r2SCAN meta-GGA run on Na2CaZnAs2 (space group Pmc21) finished: magnetization M = 0.00 μB per atom
r2SCAN meta-GGA run on cubic CoBe₃ (space group Pm3̄n) finished: volumetric mass density = 4.23 g/cm3, energy relative to competing phases = 285 meV/atom, cohesive energy per atom = 3.97 eV per atom, density of states at the Fermi level = 0.57 per eV per atom
r2SCAN+U run on monoclinic NiCr₂O₄ (space group P2/m) finished: magnetization M = 0.29 μB per atom [experiment: NiCr2O4 (spinel, Fd-3m): saturation moment per atom = 0.0457 μB]
r2SCAN meta-GGA run on monoclinic Cr₂AsP₃ (space group P2₁) finished: volume per atom = 15.8 Å³ per atom
r2SCAN meta-GGA run on Lu2U4O13 (space group C2/m) finished: magnetization M = 0.00 μB per atom
r2SCAN meta-GGA run on trigonal K₂ReF₆ (space group P3̄m1) finished: volume per atom = 14.9 Å³ per atom [experiment: volume = 15.34 Å³/atom (diffraction)]
r2SCAN meta-GGA run on monoclinic GaBS₃ (space group Cc) finished: magnetization M = 0.00 μB per atom
r2SCANh run on tetragonal Fr₂SiS₃ (space group P4₂/m) finished: ΔH_f = -1.28 eV per atom
r2SCANh run on CdGeO3 ilmenite (space group R-3) finished: computed E_g^dir = 3.42 eV, volumetric mass density = 6.91 g/cm3, energy relative to competing phases = 14 meV/atom [experiment: CdGeO3 (diopside type, C2/c): density = 5.7 g/cm³ (direct density measurement)]
r2SCAN+rVV10 run on orthorhombic Cs₃RbBiH (space group Cmc2₁) finished: computed electronic band gap = 0.93 eV
r2SCAN meta-GGA run on trigonal Ni₃Sn₁₀As₁₀ (space group P3m1) finished: magnetization M = 0.00 μB per atom
r2SCAN meta-GGA run on MnO(OH) (space group Pc) finished: computed electronic band gap = 0.78 eV
r2SCAN meta-GGA run on rhombohedral CoSnF₆ (space group R3̄) finished: volume per atom = 13.3 Å³ per atom [experiment: volume = 13.65 Å³/atom (diffraction)]
r2SCAN meta-GGA run on tetragonal Mn₄FeIr (space group P4/mmm) finished: maximum local moment m_max = 3.78 μ_B, saturation magnetic polarisation J_s = 0.83 T, absolute DOS spin polarization at E_F = 57 %, energetic preference for ferromagnetism over the lowest-lying alternative ordering = -265 meV per magnetic atom
PET-MAD, harmonic (on a structure that the potential relaxed and DFT didn't) run on monoclinic NaLiV₂O₆ (space group C2) finished: minimum optical mode frequency at Γ from a machine-learning force field (MLFF, imaginary modes negative) = 72 1/cm, highest zone-centre mode wavenumber from an ML force field neglecting LO/TO splitting = 968 1/cm, lowest cell-doubling zone-boundary phonon frequency (MLIP, imaginary modes shown as negative) = 27 1/cm, largest imaginary phonon frequency from a machine-learning potential (given as negative, 0 if none) = 0 1/cm, maximum phonon frequency (machine-learning potential) = 1002 1/cm, average phonon frequency from a machine-learning interatomic potential = 376 1/cm
GGA-PBE run on orthorhombic NiSO₄ (space group Cmcm) finished: elastic shear modulus = 49 GPa, elastic modulus (E) = 122 GPa